Formula  Space group  System  Method  Remark  Result  experiment
Ag16BiGa7B8S32  I-4  -  r2SCANh  -  E_f -0.5 eV atom⁻¹  -
Cu6Sn5  C2/c  -  r2SCAN+rVV10  -  bulk modulus B 99 GPa  bulk modulus 84.4 GPa (ultrasonic pulse-echo)
L12 CrPd3  Pm-3m  -  r²SCAN  -  mass per unit volume 10.46 g/cm³; ΔE vs. competing phases -22 meV atom⁻¹; atomization energy per atom 4.11 eV atom⁻¹; DOS at E_F 1.35 per eV per atom  -
Sr3Al2O6 (0001) surface  R3c  -  r²SCAN  perhaps lowered by a distortion  γ_surf 1.2 J/m²  -
TaGe (210) surface  Pnma  slab: large  RPBE  -  energy of hydrogen adsorption with the revised Perdew–Burke–Ernzerhof (RPBE) functional -0.126 eV  -
KCu9Si4  I4/mcm  -  r²SCAN  -  G-modulus 69 GPa; modulus of elasticity in tension 176 GPa  -
LaAl12O19  P63mc  -  r²SCAN  the magnetic order is undecided  largest atomic magnetic moment 0.33 μ_B; μ_0M_s 0.03 T; abs((N_↑ − N_↓)/(N_↑ + N_↓)) at E_F 80 %; energy of the lowest non-ferromagnetic order relative to the ferromagnetic state -1 meV per magnetic atom  -
ZrNbP  Pnma  -  r²SCAN  -  G-modulus 107 GPa; modulus of elasticity in tension 267 GPa  -
Pd3S4  R-3m  -  vdW-DF-cx  -  mass per unit volume 6.29 g/cm³; ΔE vs. competing phases 129 meV atom⁻¹; DOS at E_F 0.36 per eV per atom  -
Ga7BSe20  Cm  (20-1) surface  r2SCAN+rVV10  -  γ_surf 0.2 J/m²  -
NdNbO4  C2/c  -  DD-r2SCANH  4f levels left out  DD-r²SCANH direct–fundamental gap difference E_g,dir − E_g 0.07 eV  -
Y3ThAs4  Cmmm  -  r2SCAN+rVV10  -  E_f -1.8 eV atom⁻¹  -
SrSc2O2  I4/mmm  -  r2SCAN+rVV10  -  magnetic moment 0.0 μ_B/atom  -
Hf3TaO  Pm-3m  -  r²SCAN  -  G-modulus 91 GPa; modulus of elasticity in tension 232 GPa  -
Sc2AsS (10-14) surface  R-3m  -  r²SCAN  on (10−14), next to Sc  E_a(H2* dissociation, r2SCAN) 1.59 eV; kinetic barrier to dissociative adsorption of H2 gas with the r2SCAN meta-GGA 1.41 eV; r2SCAN energy of H2 fragments coadsorbed on neighboring sites 1.06 eV; DFT-r2SCAN transition-state energy for bond cleavage in H2 1.41 eV  -
BaCdO2  Pnma  -  r²SCAN  -  G-modulus 40 GPa; modulus of elasticity in tension 105 GPa  -
Pt31MoS32  Imm2  -  r²SCAN  -  volume 19 Å³/atom  -
kappa-Co3AlC  Pm-3m  (310) surface  r²SCAN  -  electron work function 4.7 eV  -
SrIrIn2  Cmcm  -  PBEsol  -  G-modulus 30 GPa; modulus of elasticity in tension 78 GPa  -
MnGe2I6  P-31m  -  HSE06  -  computed E_g^dir 3.01 eV  -
pyrochlore-type PbTcO3  -  -  r²SCAN  -  E_f -1.5 eV atom⁻¹  -
Ta5C4  C2/m  -  r²SCAN  -  G-modulus 176 GPa; modulus of elasticity in tension 439 GPa  -
HfZr2Mn8Al  P3m1  (10-10) surface  RPBE  -  energy of oxygen adsorption with the revised Perdew–Burke–Ernzerhof (RPBE) functional -2.56 eV; energy of carbon adsorption with the revised Perdew–Burke–Ernzerhof (RPBE) functional 0.74 eV; RPBE adsorption energy of C relative to that of O 3.30 eV  -
Na2PbO2  P-1  -  r2SCAN+rVV10  -  lowest energy change on exchanging the positions of two dissimilar atoms 0.75 eV  -